Simulation summary

Task: estimate the r2SCAN+rVV10 result for a neutral vacancy on the tellurium sublattice (V_{Te}) (next to 6 Ge) in hexagonal Ge2Bi2Te5 (P-3m1) (36-atom cell).
Answer: computed largest E_g near the Fermi energy 0.343 eV and computed gap between the highest occupied and lowest unoccupied levels 0.073 eV

Task: estimate the PBEsol result for Te substituting for As (site 2 of 3) in Ga5AlP3As3 (Pm) (1 in 6).
Answer: computed largest E_g near the Fermi energy 0.914 eV and computed gap between the highest occupied and lowest unoccupied levels 0.000 eV

Q: What does HSE06 give for a silicon-for-nitrogen substitution (Si_{N}) (next to 1 Ge and 3 Zn) in rhombohedral zinc germanium dinitride (R3m) (under -0.8% of biaxial strain in the (0001) plane (on the ordered crystal's own axes), 1 in 14) (remark: doubtful: the moment doesn't fit the electron count, so bands are partly filled on this k-mesh)?
A: The computed largest E_g near the Fermi energy is 0.954 eV, the computed gap between the highest occupied and lowest unoccupied levels is 0.000 eV, the net spin magnetization integrated over the cell is 1.25 μB and the largest local spin magnetic moment μ_spin is 0.258 μB.
When ZnGeN2 (Pna21) is measured, the band gap is 3.4 eV (vapor-liquid-solid grown, photoluminescence).

Task: estimate the BLYP result for a neutral hydrogen interstitial (H_{i}) in rhombohedral B2CS (R3m) (28-atom cell).
Answer: computed largest E_g near the Fermi energy 1.192 eV and computed gap between the highest occupied and lowest unoccupied levels 0.000 eV

Task: estimate the r2SCAN result for triclinic Si4Ge3Sn (P1).
Answer: computed largest E_g near the Fermi energy 0.382 eV and computed gap between the highest occupied and lowest unoccupied levels 0.382 eV

Q: What does PBE give for a neutral vacancy on the oxygen sublattice (V_{O}) (site 1 of 3) in orthorhombic Hf3TiO8 (C222) (36-atom cell)?
A: The computed largest E_g near the Fermi energy is 2.612 eV and the computed gap between the highest occupied and lowest unoccupied levels is 0.478 eV.

Task: estimate the PBEsol result for a neutral vacancy on the tin sublattice (V_{Sn}) in hexagonal SnSiC2 (P6_3mc) (32-atom cell) (remark: doubtful: the moment doesn't fit the electron count, so bands are partly filled on this k-mesh).
Answer: computed largest E_g near the Fermi energy 1.004 eV and computed gap between the highest occupied and lowest unoccupied levels 0.000 eV

Task: estimate the PBE result for Se substituting for P in Mg2PBr (Cm) (under -3% of biaxial strain in the (11-20) plane (on the ordered crystal's own axes), 11.1% Se).
Answer: computed largest E_g near the Fermi energy 0.360 eV and computed gap between the highest occupied and lowest unoccupied levels 0.000 eV

Q: What does PBE0@PBE give for a neutral vacancy on the oxygen sublattice (V_{O}) (3-fold site) in tetragonal Zr3GeO8 (I-42m) (24-atom cell)?
A: The computed largest E_g near the Fermi energy is 3.422 eV and the computed gap between the highest occupied and lowest unoccupied levels is 2.302 eV.

Task: estimate the PBE result for a tellurium-for-antimony substitution (Te_{Sb}) in monoclinic Al5As3Sb2 (C2) (1 in 6).
Answer: computed largest E_g near the Fermi energy 1.339 eV and computed gap between the highest occupied and lowest unoccupied levels 0.000 eV

Q: What does r2SCAN give for neutral antisite zinc on the tellurium sublattice (Zn_{Te}) (site 1 of 3) in monoclinic MgZn5S3Te3 (Pm) (24-atom cell)?
A: The computed largest E_g near the Fermi energy is 0.207 eV and the computed gap between the highest occupied and lowest unoccupied levels is 0.000 eV.

Q: What does r2SCAN give for a neutral vacancy on the indium sublattice (V_{In}) (site 1 of 4) in triclinic In4Ga2P3As3 (P1) (24-atom cell)?
A: The computed largest E_g near the Fermi energy is 0.499 eV and the computed gap between the highest occupied and lowest unoccupied levels is 0.000 eV.

Q: What does optB88-vdW give for monoclinic CuAlSSe (Cm) (under -2.25% of biaxial strain in the (11-20) plane (on the ordered crystal's own axes))?
A: The computed largest E_g near the Fermi energy is 0.249 eV and the computed gap between the highest occupied and lowest unoccupied levels is 0.249 eV.

Task: estimate the HSE06 result for a sulfur-for-oxygen substitution (S_{O}) in hausmannite (trimanganese tetroxide) (1 in 16) (remark: not the ground state).
Answer: computed largest E_g near the Fermi energy 1.599 eV, computed gap between the highest occupied and lowest unoccupied levels 1.599 eV, net spin magnetization integrated over the cell 52 μB and largest local spin magnetic moment μ_spin 4.100 μB

Q: What does mBJ give for trigonal Mg2ZnO3 (P-3m1)?
A: The computed largest E_g near the Fermi energy is 4.059 eV and the computed gap between the highest occupied and lowest unoccupied levels is 4.059 eV.

Task: estimate the PBEsol result for a carbon-for-nitrogen substitution (C_{N}) (site 5 of 8) in monoclinic GeSi5N8 (Pm) (6.25% C).
Answer: computed largest E_g near the Fermi energy 2.920 eV and computed gap between the highest occupied and lowest unoccupied levels 0.316 eV

Task: estimate the PBE result for hexagonal PbFCl (P6_3/mmc).
Answer: computed largest E_g near the Fermi energy 3.458 eV and computed gap between the highest occupied and lowest unoccupied levels 3.458 eV
Measurements on PbFCl (P4/nmm) find a band gap of 5.2 eV (single crystal, reflection spectroscopy).

Task: estimate the HSE06@PBE result for trigonal W3MoSe4Te4 (P3m1).
Answer: computed largest E_g near the Fermi energy 0.809 eV and computed gap between the highest occupied and lowest unoccupied levels 0.809 eV

Q: What does PBE give for Fe substituting for Ir in Zr2IrAuSn2 (R3m) (1 in 4)?
A: The computed largest E_g near the Fermi energy is 0.891 eV and the computed gap between the highest occupied and lowest unoccupied levels is 0.000 eV.

Task: estimate the rev-vdW-DF2 result for a neutral N vacancy (site 1 of 3) in Sc4InN5 (R-3m) (30-atom cell).
Answer: computed largest E_g near the Fermi energy 0.532 eV and computed gap between the highest occupied and lowest unoccupied levels 0.000 eV

Q: What does PBE0@PBE give for a neutral vacancy on the hydrogen sublattice (V_{H}) (site 3 of 4) in monoclinic CaMgH4 (P2_1/m) (24-atom cell) (remark: doubtful)?
A: The computed largest E_g near the Fermi energy is 1.788 eV.

Q: What does r2SCAN+rVV10 give for a neutral fluorine interstitial (F_{i}) in trigonal SnSSe (P3m1) (24-atom cell)?
A: The computed largest E_g near the Fermi energy is 0.807 eV and the computed gap between the highest occupied and lowest unoccupied levels is 0.000 eV.
When SnSSe (alloy, P-3m1) is measured, the band gap is 1.59 eV (nanostructure, diffuse reflectance).

Q: What does PBE0 give for neutral interstitial sulfur (S_{i}) in trigonal CdZn3S4 (P3m1) (32-atom cell)?
A: The computed largest E_g near the Fermi energy is 3.232 eV and the computed gap between the highest occupied and lowest unoccupied levels is 3.232 eV.
When Cd0.25Zn0.75S (alloy, P63mc) is measured, the band gap is 3.2 eV (film, optical absorption).

Q: What does r2SCAN give for a bismuth-for-sulfur substitution (Bi_{S}) in trigonal Mo2SSeTe2 (P3m1) (1 in 4)?
A: The computed largest E_g near the Fermi energy is 0.402 eV and the computed gap between the highest occupied and lowest unoccupied levels is 0.000 eV.

Q: What does HSE06 give for a neutral As-on-In antisite (site 3 of 3) in In3Al3PAs5 (P3m1) (36-atom cell)?
A: The computed largest E_g near the Fermi energy is 1.040 eV and the computed gap between the highest occupied and lowest unoccupied levels is 1.040 eV.

Q: What does HSE06 give for a neutral O vacancy (site 3 of 6) in monoclinic WO3 (P21/c) (32-atom cell)?
A: The computed largest E_g near the Fermi energy is 1.189 eV and the computed gap between the highest occupied and lowest unoccupied levels is 0.000 eV.
As measured, undoped WO3 (P21/c) has a band gap of 2.7 eV.

Q: What does HSE06@PBE give for 1T-stannic selenide?
A: The computed largest E_g near the Fermi energy is 1.435 eV and the computed gap between the highest occupied and lowest unoccupied levels is 1.435 eV.
Experimentally, it has a band gap of 1.03 eV.

Task: estimate the HSE06@PBE result for Si substituting for Bi in Ba2BiTaO6 (R-3) (1 in 4) (remark: doubtful).
Answer: computed largest E_g near the Fermi energy 1.952 eV, net spin magnetization integrated over the cell 1 μB and largest local spin magnetic moment μ_spin 0.274 μB
When Ba2BiTaO6 (R-3) is measured, the band gap is 3.2 eV (film, 40 nm, optical absorption).

Q: What does PBE give for a neutral vacancy on the selenium sublattice (V_{Se}) (site 2 of 2) in rhombohedral Mn6TeSe5 (R32) (24-atom cell)?
A: The computed largest E_g near the Fermi energy is 0.367 eV and the computed gap between the highest occupied and lowest unoccupied levels is 0.000 eV.

Q: What does PBE0@PBE give for matteuccite (NaH3SO5)?
A: The computed largest E_g near the Fermi energy is 8.272 eV and the computed gap between the highest occupied and lowest unoccupied levels is 8.272 eV.

Q: What does HSE06@PBE give for LiInO2 (R-3m)?
A: The computed largest E_g near the Fermi energy is 3.888 eV and the computed gap between the highest occupied and lowest unoccupied levels is 3.888 eV.
Experiment gives LiInO2 (I41/amd) an optical gap of 4.0 eV (from a Tauc plot, at an unstated temperature, by diffuse reflectance, on a powder).

Task: estimate the r2SCAN result for Ge substituting for P (site 1 of 2) in LaYP2O8 (I-4m2) (16.7% Ge).
Answer: computed largest E_g near the Fermi energy 5.692 eV and computed gap between the highest occupied and lowest unoccupied levels 0.000 eV